Crystal & Space group & Case & Theory & Remark & Result & observed \\
\hline
Ti$_{4}$NbN$_{5}$ & I4/m, tetragonal & (001)-plane biaxial strain: +1.5% & GFN1-xTB (tight binding) & - & V/N 8.7 Å³ per atom & - \\
HfTi$_{2}$N$_{3}$ & I4/mmm, tetragonal & - & LDA & doubtful: it includes the strain energy of another functional's geometry & enthalpy of formation -2.14 eV atom⁻¹ & - \\
SbAs & R3m, rhombohedral & shear strain of +4.5% between the [11-20] and [0001] directions & PBEsol & - & theoretical bandgap 0.00 eV & unstrained SbAs (R3m): band gap 0 eV (metallic, no gap) \\
ordered Ge$_{0.5}$Sn$_{0.5}$O$_{2}$ & C2, monoclinic & - & PBEsol & - & V/N 18.6 Å³ per atom & - \\
Ti$_{3}$NbCo$_{12}$ & Cmmm, orthorhombic & - & WC & - & density of states within about 0.4 eV of the Fermi energy 1.200 states/eV per atom & - \\
NaMn$_{2}$InSe$_{4}$ & I-42m, tetragonal & - & PBE+U & - & max. atomic spin moment m$_{s}$ 4.541 Bohr magnetons & - \\
SrTi$_{2}$ZrO$_{6}$ & P4/mmm, tetragonal & 4 GPa & r2SCAN & doubtful & net spin moment 0.00 Bohr magnetons per atom & - \\
MnP-type NiSi & Pnma, orthorhombic & (001)-plane biaxial strain: +1.6% & PBEsol & - & E$_{strained}$ − E$_{unstrained}$ 5.393 meV per atom; avg. in-plane stress (+ = tension) 4.555 GPa & - \\